Computed values

Al2Ge2O7 (C2/c), compare: mixture; LDA; volume in LDA 11.18 Å³ per atom; formation energy in LDA -2.582 eV per atom; vs expt.: volume = 11.39 Å³/atom (diffraction)